CdHg₂S₅Zn₂ (space group R3m, rhombohedral) | r²SCAN | unit cell dimension a 4.006 Å | c lattice constant 50.07 Å | calculated density 5.761 g/cc | average nearest-neighbor distance 2.431 Å
Hf₂Se₃Te (space group Cm, monoclinic), at 4 GPa | r2SCAN+D3(BJ) | unit cell dimension a 13.72 Å | unit cell dimension b 3.727 Å | c lattice constant 6.454 Å | calculated density 8.222 g/cc | average nearest-neighbor distance 2.669 Å | smallest first-neighbour distance of selenium 2.624 Å
MoAs₂ (molybdenum diarsenide) (space group C2/m, monoclinic) | r²SCAN | unit cell dimension a 9.071 Å | unit cell dimension b 3.326 Å | c lattice constant 7.740 Å | calculated density 8.023 g/cc | average nearest-neighbor distance 2.544 Å | β (conventional cell) 119.4 deg; vs measured: a = 9.062, b = 3.296, c = 7.715 Å (monoclinic OsGe2-type, C12/m1 setting, powder XRD, on the paper's own axes)
CdCu₂PbSe₂Te₂ (space group Fmm2, orthorhombic), at 2 GPa | r²SCAN | unit cell dimension a 8.511 Å | unit cell dimension b 8.547 Å | c lattice constant 11.96 Å | calculated density 6.562 g/cc | average nearest-neighbor distance 2.510 Å | average distance from the Se site to its 4 nearest neighbors 2.547 Å
Ca₂PbSrTe₄ (space group P2/m, monoclinic) | r²SCAN | unit cell dimension a 7.963 Å | unit cell dimension b 4.599 Å | c lattice constant 7.994 Å | calculated density 5.325 g/cc | average nearest-neighbor distance 3.227 Å | β (conventional cell) 109.4 deg
AuGaN₂Zr₄ (space group P-6m2, hexagonal) | r²SCAN | unit cell dimension a 3.287 Å | c lattice constant 13.95 Å | calculated density 8.390 g/cc | average nearest-neighbor distance 2.437 Å
SeTeZn₂ (space group Cm, monoclinic), +0.8% biaxial strain in the (001) plane | GGA-PBEsol | unit cell dimension a 15.12 Å | unit cell dimension b 4.170 Å | c lattice constant 10.72 Å | calculated density 4.666 g/cc | average nearest-neighbor distance 2.482 Å | smallest first-neighbour distance of selenium 2.412 Å
Zr2ZnN (space group Cmcm) | r²SCAN | unit cell dimension a 3.285 Å | unit cell dimension b 17.11 Å | c lattice constant 4.441 Å | calculated density 6.965 g/cc | average nearest-neighbor distance 2.331 Å
CsRb2MgBr5 (space group Immm), -0.75% biaxial strain in the (100) plane | r²SCAN | unit cell dimension a 5.304 Å | unit cell dimension b 7.882 Å | c lattice constant 15.90 Å | calculated density 3.635 g/cc | average nearest-neighbor distance 2.959 Å | smallest first-neighbour distance of cesium 3.869 Å
Se₂Te (space group R-3m, rhombohedral) | r2SCAN+rVV10 | unit cell dimension a 3.937 Å | c lattice constant 18.79 Å | calculated density 5.639 g/cc | average nearest-neighbor distance 2.817 Å | average distance d_avg from Te to the 6 nearest atoms 2.817 Å
Ca2Pt2Cd (space group C2/m) | r²SCAN | unit cell dimension a 7.368 Å | unit cell dimension b 8.520 Å | c lattice constant 4.444 Å | calculated density 8.691 g/cc | average nearest-neighbor distance 2.815 Å | average distance d_avg from Ca to the 15 nearest atoms 3.370 Å
BaMgS2O8 (space group R-3), -1.2% biaxial strain in the (10-10) plane | r²SCAN | unit cell dimension a 4.917 Å | c lattice constant 21.70 Å | calculated density 3.918 g/cc | average nearest-neighbor distance 1.641 Å | smallest first-neighbour distance of barium 2.850 Å | maximum distance from Ba to its first-shell neighbors 3.026 Å
Ag₂BaS₂SeSr (space group Cm, monoclinic), at 2 GPa | r²SCAN | unit cell dimension a 14.56 Å | unit cell dimension b 4.359 Å | c lattice constant 6.024 Å | calculated density 5.341 g/cc | average nearest-neighbor distance 2.674 Å | smallest first-neighbour distance of selenium 2.668 Å
beta-gallium sesquiselenide (space group Cc, monoclinic) | HSE | unit cell dimension a 6.745 Å | unit cell dimension b 11.87 Å | c lattice constant 6.705 Å | calculated density 4.913 g/cc | average nearest-neighbor distance 2.388 Å | β (conventional cell) 108.6 deg; vs measured: a = 6.661, b = 11.652, c = 6.649 Å (X-ray powder diffraction, on the paper's own axes)
FrAgS (space group Cmcm) | r²SCAN | unit cell dimension a 7.248 Å | unit cell dimension b 9.029 Å | c lattice constant 6.536 Å | calculated density 5.636 g/cc | average nearest-neighbor distance 2.792 Å | average distance d_avg from Ag to the 2 nearest atoms 2.366 Å
LaPtSb (space group P3m1, trigonal) | r²SCAN | unit cell dimension a 4.566 Å | c lattice constant 4.259 Å | calculated density 9.843 g/cc | average nearest-neighbor distance 2.855 Å